{"formula": "TiNb2PtCu6", "sg": "P4mm", "xc": "DFT-PBEsol", "V/N [Å³/atom]": 13.4}
{"formula": "paramontroseite VO2", "case": "+2% uniaxial strain along [001], other dimensions held", "xc": "BEEF-vdW", "magnetic moment per atom [μB/atom]": 0.33}
{"formula": "Pt2NpGe2", "sg": "I4/mmm", "xc": "hybrid DFT (HSE06)", "remark": "not the ground state; doubtful: it relaxed to a cell whose proportions differ from the given one's by over 8%", "V/N [Å³/atom]": 19.0}
{"formula": "LuIrAl", "sg": "P-62m", "case": "-1.2% biaxial strain in the (0001) plane", "xc": "HSE12s+SOC", "N(E) within ~0.2 eV of E_F [states/eV per atom]": 0.572, "strain energy E_s [meV per atom]": 1.866, "average in-plane stress (tensile positive) [GPa]": -1.071}
{"formula": "Ca3Al2O6", "sg": "I4/mmm", "xc": "DFT-PBEsol", "bulk modulus B_0 [GPa]": 144}
{"formula": "InCd2NaSe4", "sg": "I-42m", "xc": "PET-OMAD-S+D3(BJ) (machine-learned potential)", "Hill shear modulus [GPa]": 8.61, "E_Hill [GPa]": 24.26, "C11 [GPa]": 55.28, "C12 [GPa]": 41.96, "C13 [GPa]": 41.02, "C33 [GPa]": 46.25}
{"formula": "TiMnIrRu", "sg": "P42/mmc", "xc": "hybrid DFT (HSE06)", "V/N [Å³/atom]": 14.2}
{"formula": "Ga3AlNiCe", "sg": "Cmcm", "case": "on the lattice of CeNiAlSi3", "xc": "hybrid DFT (HSE06)", "remark": "doubtful: it relaxed to a cell whose proportions differ from the given one's by over 8%", "N(E) within ~0.4 eV of E_F [states/eV per atom]": 0.624}
{"formula": "Sn3Ag4Se8", "sg": "R-3m", "case": "-2.4% biaxial strain in the (11-20) plane", "xc": "DFT (r2SCAN)", "cell length a [angstrom]": 7.865, "lattice constant c [angstrom]": 20.02, "theoretical density [g/cm³]": 6.436, "avg. NN distance r_NN [angstrom]": 2.646, "shortest Sn–neighbor distance in the first coordination shell [angstrom]": 2.701, "longest Sn–neighbour distance in the first coordination sphere [angstrom]": 2.758}
{"formula": "PbS", "sg": "P63mc", "case": "+2% biaxial strain in the (0001) plane, other dimensions held", "xc": "hybrid DFT (HSE06)", "computed band gap [eV]": 0.77, "experiment": "unstrained PbS (cubic, Fm-3m): band gap 0.41 eV (298 K)"}
{"formula": "AlIn3GaN5", "sg": "R3m", "case": "-0.75% uniaxial strain along [11-20]", "xc": "DFT-PBEsol", "remark": "doubtful: the gap is so narrow that the bands may be crossed or inverted", "computed band gap [eV]": 0.07}
{"formula": "PbRb2Br4", "sg": "C2/m", "xc": "PBEsol+D3", "computed band gap [eV]": 2.73}
{"formula": "CdSiO3", "sg": "P21/c", "case": "+2% uniaxial strain along [010]", "xc": "AM05", "computed band gap [eV]": 2.73, "experiment": "unstrained CdSiO3 (P21/c): band gap 5.1 eV (powder, 10 K, synchrotron UV-VUV luminescence excitation edge)"}
{"formula": "ScLu3O6", "sg": "R-3", "xc": "SevenNet-0 (machine-learned potential)", "C44 [GPa]": 66.19, "polycrystalline Poisson's ratio ν (Hill average)": 0.308, "longitudinal sound velocity v_l (polycrystalline) [km s⁻¹]": 5.473, "polycrystalline shear wave velocity [km s⁻¹]": 2.882, "Debye temperature Θ_D from the average sound velocity [K]": 403.0}
{"formula": "PbMgKCs", "sg": "Amm2", "xc": "r²SCAN-L", "formation energy [eV/atom]": -0.19}
{"formula": "BiAlSr2O6", "sg": "I4/m", "xc": "hybrid DFT (HSE06)", "cell length a [angstrom]": 5.566, "lattice constant c [angstrom]": 8.040, "theoretical density [g/cm³]": 6.764, "avg. NN distance r_NN [angstrom]": 2.075}
{"formula": "Hf2CSe", "sg": "P63/mmc", "xc": "hybrid DFT (HSE06)", "remark": "doubtful: it includes the strain energy of another functional's geometry", "formation energy [eV/atom]": -1.34}
{"formula": "GdBa2SbO6", "sg": "P4/mmm", "case": "P4/mmm order with 67% unlike pairs", "xc": "DD-r²SCANH", "computed band gap [eV]": 3.85, "experiment": "GdBa2SbO6 (Fm-3m): band gap 4.46 eV (UV-Vis reflectance)"}
{"formula": "Ge3Si", "sg": "C2/m", "case": "+1.5% uniaxial strain along [100]", "xc": "DFT (r2SCAN)", "remark": "doubtful", "conduction-band effective mass [mₑ]": 0.13}
{"formula": "VTiZrN3", "sg": "P-3m1", "case": "P-3m1 order with 33% unlike pairs", "xc": "DFT-PBEsol", "formation energy [eV/atom]": -1.61}
{"formula": "Co6IrRu", "sg": "Pmm2", "xc": "BEEF-vdW", "N(E) within ~0.2 eV of E_F [states/eV per atom]": 1.121, "spin polarisation of the electronic states near the Fermi level [%]": -10.74, "maximum site-projected spin moment [μ_B]": 1.665}
{"formula": "ReCl6", "sg": "P-31m", "xc": "DFT (LDA)", "N(E) within ~0.2 eV of E_F [states/eV per atom]": 0.780, "spin polarisation of the electronic states near the Fermi level [%]": 33.90}
{"formula": "GeCO4", "sg": "I-4", "xc": "GW (G₀W₀@HSE06)", "computed band gap [eV]": 8.58}
{"formula": "SnAuAgO2", "sg": "C2/c", "xc": "DFT-PBEsol", "harmonic mean of the directional hole effective masses [mₑ]": 0.401}
{"formula": "C12H8N2O4", "sg": "P-1", "xc": "r²SCAN+D4", "remark": "doubtful", "harmonic mean of the directional hole effective masses [mₑ]": 4.648}
{"formula": "BCl3", "sg": "P63/m", "case": "at 8 GPa", "xc": "r²SCAN+D3(BJ)", "C33 [GPa]": 79.64, "C44 [GPa]": 15.06, "polycrystalline Poisson's ratio ν (Hill average)": 0.293}
{"formula": "In3YLa2Te6", "sg": "C2/m", "xc": "DFT-PBEsol", "bulk modulus B_0 [GPa]": 32}
{"formula": "AlCr8", "sg": "I4/mmm", "case": "+1% uniaxial strain along [001]", "xc": "MS2", "computed band gap [eV]": 0.00}
{"formula": "AlIn2TiO6", "sg": "R3", "xc": "r²SCAN-L", "magnetic moment per atom [μB/atom]": 0.09}
{"formula": "AlLuZnSe4", "sg": "I-4", "xc": "DFT-PBEsol", "remark": "without LO-TO splitting", "highest phonon wavenumber at q = 0 (without LO–TO splitting) [1/cm]": 368}
{"formula": "Si4CSn3", "sg": "Cm", "xc": "hybrid DFT (HSE06)", "computed band gap [eV]": 0.00}
{"formula": "Pb3Te2Br2", "sg": "C2/m", "case": "+1.5% biaxial strain in the (001) plane", "xc": "DFT-PBEsol", "V/N [Å³/atom]": 37.2}